First-principles data

Calculations on tetragonal ordered In0.2Ga0.8As (I-4) with revTPSS yield a CBM effective mass of 0.03 m_0.
Calculations on orthorhombic Ag5PS4Cl2 (Amm2) (-1.6% biaxial strain in the (010) plane) with DFT-LDA yield a calculated smallest direct gap of 1.497 eV.
With r2SCAN meta-GGA, we obtain for Zn6Te5O (P31m) a CBM effective mass of 0.11 m_0.
Calculations on rhombohedral CaLa2FeO6 (R-3) with LAK yield a largest atomic spin magnetic moment of 1.898 Bohr magnetons.
With DFT (PBEsol), we obtain for hexagonal ordered Ge1.5Si1.5N4 (P-6) a CBM effective mass of 0.36 m_0.
With DFT-LDA, we obtain for rhombohedral Al7As4Sb3 (R3m) (remark: doubtful) a CBM effective mass of 0.11 m_0.
With DFT (PBE), we obtain for tetragonal PbCd2F6 (I4/mmm) an a-axis length of 3.962 Å, a c of 17.14 Å, a density of 6.740 g cm⁻³, a ⟨dNN⟩ of 2.413 Å, a shortest bond length from Pb to its first coordination sphere of 2.538 Å and a longest Pb bond length in the first coordination shell of 2.538 Å.
Calculations on trigonal Hf2ZrO6 (P-3m1) with SCAN yield a directionally averaged hole effective mass (harmonic mean) of 0.707 m_0.
Calculations on rhombohedral MoCo (R-3m) (-0.75% biaxial strain in the (0001) plane) with PET-OMat-S (machine-learned potential) yield a strain-induced change in total energy of 2.039 meV/atom and a mean in-plane stress σ∥ (positive = tensile) of -3.371 GPa.
Calculations on zincblende ZnS (F-43m) (+2.4% biaxial strain in the (001) plane, other dimensions held) with DFT (PBE) yield an ε∞ (isotropic average) of 5.983 and a mean long-wavelength refractive index of 2.446. In the lab, unstrained ZnS (F-43m) shows an electronic permittivity of 5.13. In the lab, unstrained ZnS (sphalerite, F-43m) shows a refractive index of 2.35 (at 589 nm).
With DFT-LDA, we obtain for monoclinic ordered Sn0.5Si4.5C (Cm) a mean atomic volume of 17.0 Å^3/atom.
Calculations on rhombohedral GaAlO3 (R-3) with r2SCAN+D4 (remark: without LO-TO splitting) yield a highest-frequency Γ mode without LO–TO splitting of 738 cm-1.